Cu by GGA-PBE => volume 12.0 Å³/atom [experiment: volume = 11.81 Å³/atom (diffraction)]
cubic AlTa3 [Pm-3n, No. 223] by GGA-PBEsol => density 13.86 g/cm³, mean distance to the nearest neighbour 2.651 Å, lattice constant a 5.149 Å, mean distance from the Ta site to its 14 nearest neighbours 2.992 Å
tetragonal ordered Si1.5Ge0.5C [I-4m2, No. 119], +1.6% uniaxial strain parallel to [110] by vdW-DF => density of states within about 0.2 eV of the Fermi level 0.198 states/eV per atom
orthorhombic CoMnSi, [010], [100] shear strain component = +4.5% by GGA-PBE => calculated band gap 0.00 eV